According to PET-MAD-S 1.6 (machine-learned potential), Cd3ZnSSe3 [P3m1] has an elastic modulus C44 of 14.97 GPa, a Poisson's ratio (Voigt–Reuss–Hill average) of 0.353, a polycrystalline P-wave velocity of 3.773 km/s, an aggregate shear-wave velocity V_S of 1.799 km/s and a Debye characteristic temperature from elastic data of 202.3 K.

At the PBEsol+DMFT level, Zr3MoSe6 [R-3, no. 148] shows a computed bandgap energy of 0.00 eV.

According to GFN1-xTB (tight binding), B5P2As2Sb [R3m, no. 160] has a cell volume per atom of 13.3 Å³/atom.

At the PET-MAD-S 1.6 (machine-learned potential) level, Ag5Sn [Amm2] shows a cell volume per atom of 18.5 Å³/atom.

At the r²SCAN level, fluorite-type AmO2 ((001) in-plane biaxial strain of +0.75%) (remark: doubtful) shows a DOS within ~0.2 eV of E_F of 0.720 states/eV per atom, a mean Fermi velocity ⟨v_F⟩ of 2.420 10⁵ m/s and a degree of spin polarisation around E_F of 100 %.

According to GLLB-SC, Pb6STe5 [C2/m, no. 12] ((010) in-plane biaxial strain of -2%) has a directional harmonic mean hole mass ⟨1/m_h*⟩⁻¹ of 0.145 m₀.

At the GLLB-SC level, SrSiCl6 [Fm-3m, no. 225] shows an effective mass of electrons of 0.58 m₀.

According to PBEsol, tetragonal rutile VO2 ([110] axis strained uniaxially by -2.4%) has a DOS within ~0.2 eV of E_F of 0.498 states/eV per atom, a degree of spin polarisation around E_F of 89.10 %, a maximum site-projected spin moment of 1.041 Bohr magnetons, a strain energy per atom of 8.896 meV atom⁻¹ and a uniaxial tensile stress (negative in compression) of -12.11 GPa.

According to PBEsol, CuCo3Au3In3 [P3m1, no. 156] has a mass density of 11.77 g cm⁻³, a mean nearest-neighbor separation of 2.576 Å, a unit-cell parameter a of 4.251 Å, a c-axis lattice parameter of 10.60 Å and an average Co-site bond length (11 nearest neighbors) of 2.695 Å.

According to r²SCAN+rVV10, Mo2HfSe6 [C2/m, no. 12] has a DOS within ~0.2 eV of E_F of 0.252 states/eV per atom.

At the rev-vdW-DF2 level, TiReSe4 [P-3m1, no. 164] (same cell size and shape as TiReS4) shows a mean nearest-neighbor separation of 2.508 Å and an average Se-site bond length (3 nearest neighbors) of 2.512 Å.

According to PBEsol, Ti2Co3Ni2Al3 [P4mm] (+1.5% uniaxial strain along [100]) has a net magnetic moment μ of 0.04 μB/atom.

According to PBEsol, La2YScO6 [P-6m2, no. 187] has a directional harmonic mean hole mass ⟨1/m_h*⟩⁻¹ of 1.534 m₀.

According to r²SCAN, RuAu2O2F4 [C2/m, no. 12] (remark: doubtful: it relaxed to a cell whose proportions differ from the given one's by over 8%) has a computed bandgap energy of 0.58 eV.

At the AM05 level, Ba2SnBi2 [Immm, no. 71] (remark: doubtful: it includes the strain energy of another functional's geometry) shows an enthalpy of formation of -0.72 eV/atom.

According to r²SCAN, tetragonal TlInSe2 [I4/mcm, no. 140] has a bulk modulus B_0 of 28 GPa.

According to rVV10, NaLa2O3H [Immm, no. 71] has an effective mass of electrons of 0.83 m₀.

According to PBEsol, CaNiO2 [P4/mmm, no. 123] (under 12 GPa pressure) has a DOS within ~0.2 eV of E_F of 0.574 states/eV per atom, a mean Fermi velocity ⟨v_F⟩ of 2.460 10⁵ m/s and a maximum site-projected spin moment of 0.297 Bohr magnetons.

At the SevenNet-l3i5+D3(BJ) (machine-learned potential) level, Cs2PdTe2 [Immm, no. 71] (remark: without LO-TO splitting) shows a highest Γ-point phonon frequency of 171 cm⁻¹.

According to mTASK, RuN3O3Br [P6_3mc, no. 186] (remark: doubtful) has a directional harmonic mean hole mass ⟨1/m_h*⟩⁻¹ of 2.799 m₀.

According to PBEsol, Fe3Sn2 [R-3m, no. 166] ((0001) in-plane biaxial strain of +1.5%) has a computed bandgap energy of 0.00 eV.

At the r²SCAN level, C14H14PtO16 [P-1, no. 2] shows an effective mass of electrons of 1.81 m₀.

According to HSE06, ZnSiO3 [Amm2, no. 38] (same cell size and shape as ZnGeO3) has a computed bandgap energy of 4.52 eV.

At the LDA level, CS2 [P4_2/mnm, no. 136] shows a cell volume per atom of 23.0 Å³/atom.

At the PET-OMAD-S (machine-learned potential) level, Ga7AlTe8 [P3m1] (remark: doubtful: it includes the strain energy of another functional's geometry) shows an enthalpy of formation of -0.31 eV/atom.

According to HSE12, Hg2PoTe [P4/mmm, no. 123] ([110] axis strained uniaxially by +3%) (remark: doubtful) has a strain energy per atom of 6.036 meV atom⁻¹.

According to SCAN+rVV10, ScSiSe3 [P-31m, no. 162] has a directional harmonic mean hole mass ⟨1/m_h*⟩⁻¹ of 1.585 m₀.

At the r²SCAN level, In4GeBi2Te [I-42m] shows an enthalpy of formation of -0.15 eV/atom.

According to SOGGA, C2H8FN4O4P [Cc, no. 9] has a computed smallest valence-to-conduction band gap at the same k-point of 5.055 eV.

According to PBEsol, wurtzite InSb ([0001] axis strained uniaxially by +2.4%) has a cell volume per atom of 35.1 Å³/atom. When unstrained InSb (F-43m) is measured, the volume is 33.98 Å³/atom (diffraction).

At the PBEsol level, CeAu6Si2 [P4/mmm, no. 123] shows a cell volume per atom of 17.8 Å³/atom.

At the LDA level, Mg2SnO4 [C2/m, no. 12] ([100] axis strained uniaxially by -0.75%) shows an effective mass of electrons of 0.29 m₀.